DFT results

CsRb3Zn2O4 in Cm
functional: DFT-PBE
calculated band gap: 1.82 eV

c-GaN with 10^15.2 cm⁻³ of Mg incorporated during growth (800 °C, anion share 1, 10^0 bar hydrogen) and a subsequent anneal at 800 °C
functional: HSE (33% exact exchange)
remark: hydrogen from H2 or its compound with the anion, whichever gives it the lower chemical potential
acceptor level: 0.351 eV

5-nm-thick Ca-doped Ga18In18N36
functional: VASP (PBE+U)
level above the valence edge: 0.5029 eV
barrier to electron capture: 0.299 eV
log10 of the SRH lifetime: -6.05 s
internal quantum efficiency at 1000 A/cm²: 38.1 %

WS2 with 20% MoS2, doped with 10^16 cm⁻³ Nb, grown at 700 °C with anion share 1
functional: our DFT code (r2SCAN)
remark: an upper limit
log10 of the compensating charge per cm³: 12

Pt2Ge in Fm-3m, cubic
functional: DFT (r2SCAN)
density: 15.50 g/cm³
cohesive energy: 5.47 eV/atom
states at Fermi level: 0.715 per eV per atom

CaPdSi3 in I4mm, tetragonal
functional: DFT (r2SCAN)
density: 4.36 g/cm³
cohesive energy: 4.56 eV/atom
states at Fermi level: 0.301 per eV per atom

UAu2Pb in I4/mmm, tetragonal
functional: DFT (r2SCAN)
density: 15.00 g/cm³
energy above competing phases: -3 meV/atom
cohesive energy: 4.15 eV/atom
states at Fermi level: 0.42 per eV per atom

SrZnCl4 in I4_1/a, tetragonal
functional: DFT (r2SCAN)
density: 3.21 g/cm³
energy above competing phases: -7 meV/atom
cohesive energy: 3.53 eV/atom

Mn3Fe6Ga3Ge2 in Pmm2, orthorhombic
functional: DFT (r2SCAN)
largest atomic moment: 3.18 μB
magnetisation: 1.57 T
size of the spin polarisation at Fermi level: 6 %
lead of parallel spins over the best other order: 22 meV per magnetic atom

Ba2CoWO6 in Fm-3m, cubic
functional: r2SCAN+U
calculated band gap: 2.71 eV
expt.: optical gap 2.6 eV (single crystal, surface photovoltage at room temperature)

Al2H3F3 in P1
functional: DFT (r2SCAN)
formation energy: -1.93 eV per atom

Sr2Pd2Cd in Immm, orthorhombic, (001) face
functional: DFT (r2SCAN)
surface energy: 0.67 J/m²